Simulation summary

With DFT-r2SCAN, we obtain for Ba2LuUO6 (Fm-3m, cubic) a largest atomic moment of 0.88 μB, a magnetisation of 0.00 T and a lead of parallel spins over the best other order of -1 meV per magnetic atom. With DFT-PBE, we obtain for Ca4N5 (Pbam, orthorhombic) a formation energy of -0.61 eV/atom. Calculations on PbHgF6 (R-3, rhombohedral) with DFT-r2SCAN yield a density of 6.74 g/cm³, an energy above competing phases of -11 meV/atom and a cohesive energy of 2.97 eV/atom. With r2SCAN+rVV10, we obtain for CaZnSiO4·H2O (Cc) a net magnetic moment of 0.00 μB/atom. Calculations on Na3FeO2 (Ibam, orthorhombic) with DFT-r2SCAN yield a computed least direct gap of 1.51 eV. With r2SCAN+U, we obtain for Cs2VO3 (Cmcm, orthorhombic) a density of 5.21 g/cm³. Calculations on FeP2O7 (C2, monoclinic) with r2SCAN+U yield a density of 3.28 g/cm³. In experiments on MnO(OH) (monoclinic, P21/c), the density is 4.3 g/cm³ (298 K). With r2SCAN+U+rVV10, we obtain for manganese oxyhydroxide (MnO(OH)) (Pna2_1, orthorhombic) a density of 3.96 g/cm³. Calculations on betaII-lithium zinc silicate with DFT-HSE06 yield a formation energy of -2.40 eV/atom. Calculations on FeRhF6 (R-3, rhombohedral) with r2SCAN+U yield a largest atomic moment of 4.06 μB, a magnetisation of 0.60 T and a lead of parallel spins over the best other order of 3.7 meV per magnetic atom. Calculations on Ni2CuSb (Fm-3m) with DFT-r2SCAN yield a density of 9.66 g/cm³, an energy above competing phases of 72 meV/atom, a cohesive energy of 3.97 eV/atom and a states at Fermi level of 0.46 per eV per atom. Calculations on Zn2SiS4 (Pmn2_1, orthorhombic) with an optimally tuned hybrid with spin-orbit coupling yield a computed band gap of 4.98 eV. Calculations on Th2Pa7Co6 (R-3, rhombohedral) with DFT-r2SCAN yield a formation energy of -0.11 eV/atom. With DFT-r2SCAN, we obtain for MnPtBe (Cmcm, orthorhombic) a volume of 12.4 Å³/atom. Calculations on lithium hexafluorophosphate (LiPF6) (P4_2nm, tetragonal) with DFT-r2SCAN yield a volume of 10.7 Å³/atom. In the lab, AgCrSe2 (R3m) shows a volume of 20.74 Å³/atom (300 K, diffraction). Calculations on silver chromium diselenide (AgCrSe2) (R-3m, rhombohedral) with r2SCAN+rVV10 yield a volume of 19.6 Å³/atom. Calculations on BaCaBe4N4 (I422) with r2SCAN+rVV10 yield a net magnetic moment of 0.00 μB/atom. With r2SCAN+rVV10, we obtain for InSiI5 (C2/c) a formation energy of -0.47 eV/atom. Calculations on Cs4EuAl2Te6 (C2/m, monoclinic) with DFT-PBE yield a net magnetic moment of 0.54 μB/atom. Calculations on Y5Ir2 (C2/c) with DFT-r2SCAN yield a net magnetic moment of 0.00 μB/atom. With DFT-HSE06, we obtain for Li4TiS4 (P42/nmc) a computed least direct gap of 3.99 eV. Calculations on Mn2OF2 (P-1, triclinic) with r2SCAN+U yield a computed band gap of 2.00 eV. With DFT-PBE, we obtain for Eu2CoGa7 (Amm2, orthorhombic) a density of 7.16 g/cm³, an energy above competing phases of 9 meV/atom, a cohesive energy of 3.17 eV/atom and a states at Fermi level of 0.70 per eV per atom. Calculations on sodium orthosilicate (Na4SiO4) (P-1, triclinic) with an optimally tuned hybrid yield a computed band gap of 7.12 eV.